Calculated properties

[DFT-LDA] Ni2Cu5 (space group C2/m, No. 12) (remark: doubtful: it includes the strain energy of another functional's geometry): formation energy = 0.02 eV/atom
[r2SCAN meta-GGA] zinc-blende AlAs (space group F-43m, No. 216) (remark: doubtful: it includes the strain energy of another functional's geometry): formation energy = -0.63 eV/atom; vs experimental value: formation enthalpy = -120 kJ/mol (298 K, thermochemical tables)
[DFT (PBE)] WC-type NbN (space group P-6m2, No. 187) (remark: doubtful: it includes the strain energy of another functional's geometry): formation energy = -1.35 eV/atom; vs experimental value: NbN (phase not stated): formation enthalpy = -59 kcal/mol (298 K)
[vdW-DF-cx] Na4SeS5 (space group Cm): formation energy = -0.78 eV/atom
[r2SCAN meta-GGA] Hf2TiN3 (space group Immm) (remark: doubtful: it includes the strain energy of another functional's geometry): formation energy = -1.97 eV/atom
[BLYP] ScCoTeSe (space group P3m1, No. 156) (remark: doubtful: it includes the strain energy of another functional's geometry): formation energy = -0.52 eV/atom
[PET-OMat-S (machine-learned potential)] CoPtNi2Si4 (space group P2_1/m, No. 11): formation energy = -0.54 eV/atom
[DFT (PBE)] ordered PbS0.5Se0.5 (space group P4/mmm, No. 123): formation energy = -0.55 eV/atom